- FeIrMn2 (space group Fm-3m): DFT-PBE density of states within about 0.4 eV of the Fermi energy 1.007 states/eV per atom, spin polarization ratio near the Fermi energy 66.19 %, largest atomic spin magnetic moment 2.677 μB
- SrAl2Si2 (space group P-3m1), neutral Sr-on-Al antisite, 45-atom cell, from the pure elements: DFT-PBE defect formation enthalpy ΔHf 1.78 eV
- RuRh2CoAl4 (space group P4mm): DFT-PBEsol (remark: without LO-TO splitting) ω_max(Γ) 413 1/cm
- VSnSe4 (space group C2/m): PBE+D3(BJ) magnetization M 0.13 μB/atom
- ZnAl2 (space group Immm): DFT (LDA) calculated bandgap 0.00 eV
- moganite (SiO2) (space group C2/c), (0 0 1) slab, film 13.7 angstroms in thickness: TPSS calculated bandgap 2.29 eV; vs measured: bulk SiO2 (quartz, P3121): band gap = 9.0 eV (approximate)
- FeSb2 (space group Pnnm), (001) surface, 6.2 Å film: PW91 (remark: doubtful: it includes the strain energy of another functional's geometry) surface energy σ 1.12 J/m^2
- BaTiO3 (space group Pm), neutral H interstitial, 30-atom cell: SCAN calculated maximum gap around the Fermi energy 2.330 eV, calculated occupied-unoccupied gap 0.000 eV; vs measured: undoped BaTiO3 (tetragonal, P4mm): band gap = 3.3 eV
- 3R-MoSSe (space group R3m), 2D sheet, 3-layer-thick film: DFT-HSE06 calculated bandgap 0.87 eV; vs measured: MoSSe (P3m1): band gap = 1.96 eV (film, 1 layer, 13 K, scanning tunnelling spectroscopy)
- NaW7 (space group P-4m2): PET-OMAD-S (machine-learned potential) bulk modulus K 258 GPa
- InGaAlAs3 (space group P3m1), neutral In-on-Al antisite, 24-atom cell, from the pure elements: DFT-PBEsol defect formation enthalpy ΔHf 0.47 eV
- PtPdSi2 (space group Pmn21): SevenNet-0 (machine-learned potential) bulk modulus K 153 GPa
- Tl (space group Im-3m), (111) surface, 16.1 Å film: DFT-PBEsol (remark: doubtful) density of states within about 0.2 eV of the Fermi energy 0.310 states/eV per atom
- Ti3SeS2 (space group Cm), (0 1 0) slab, film 6.5 angstroms in thickness: DFT-PBEsol surface energy σ 1.72 J/m^2
- Ag5Pb2O6 (space group P-31m), neutral Ag antisite on the Pb site, supercell size: 26 atoms, reference: pure elements: PET-OMat-S (machine-learned potential) defect formation enthalpy ΔHf 2.81 eV
- α-TeI (space group P-1): PBE0@PBE calculated minimum direct energy gap 1.841 eV; vs measured: optical gap = 1.32 eV (α, single crystal, 300 K, allowed transition, optical absorption)
- Ca4In4SbAs3 (space group R3m), neutral Sb antisite on the Ca site (site 1 of 2), 24-atom supercell: DFT-PBEsol mean outward relaxation of the nearest neighbours around the defect 0.013 Å, maximum displacement of a host atom from its unrelaxed position 0.235 Å
- MgNi2Sn (space group Fm-3m): MACE-MPA-0 (machine-learned potential) formation energy from the elements -0.28 eV per atom
- L10 NiFe (space group P4/mmm), (1 1 0) slab, film 3.5 angstroms in thickness: DFT-PBEsol work function 4.75 eV
- SrCaZr2Al8 (space group Cm): DFT-PBE density of states within about 0.4 eV of the Fermi energy 0.478 states/eV per atom
- matlockite-type SrFCl (space group P4/nmm), (1 0 0) slab, film 10.4 angstroms in thickness: HSE06@PBE IP 7.61 eV
- KSb (space group P21/c), (0 1 0) slab, film 10.6 angstroms in thickness: PBE+D3 IP 3.13 eV
- TaWSe2Te2 (space group P3m1), neutral Se vacancy defect (next to 3 W), 24-atom supercell: SCAN (remark: doubtful: the cells may differ in a second way, such as a distortion that only some of them made, so their differences needn't come from the stated change) density of states within about 0.4 eV of the Fermi energy 0.438 states/eV per atom
- SiGe3O8 (space group P3m1): DFT-PBEsol (remark: doubtful: it includes the strain energy of another functional's geometry) formation energy from the elements -1.88 eV per atom
- InAlO3 (space group R-3c): DFT-PBEsol C33 304.4 GPa, C44 93.04 GPa, highest zone-center phonon frequency of the computed cell 702.8 1/cm, Poisson's ratio (Hill) 0.328, polycrystalline longitudinal elastic wave velocity vl 6.867 km s⁻¹, polycrystalline transverse sound velocity 3.474 km s⁻¹
- pyrite-type RuS2 (space group Pa-3), (0 0 1) slab, film 5.6 angstroms in thickness: DFT-r2SCAN electron affinity χ 4.03 eV
- In4Ga4SSe7 (space group P3m1): PBE+D3(BJ) unit cell dimension a 3.870 Å, cell parameter along the c axis 32.62 Å
- CdAgPO4 (space group Cmcm): DFT (LDA) formation energy from the elements -1.68 eV per atom
- FeCoNi (space group Imm2), (0 1 0) slab, film 3.5 angstroms in thickness: DFT (LDA) calculated bandgap 0.00 eV
- RuNi2AgAl4 (space group R-3m): DFT-r2SCAN density of states within about 0.4 eV of the Fermi energy 0.279 states/eV per atom
- Sc2Al3Ga (space group R-3m): DFT-PBEsol volume per atom 17.5 A^3/atom
- Mg2Cd2Zn2SO5 (space group Cm): SevenNet-l3i5 (machine-learned potential) volume per atom 15.1 A^3/atom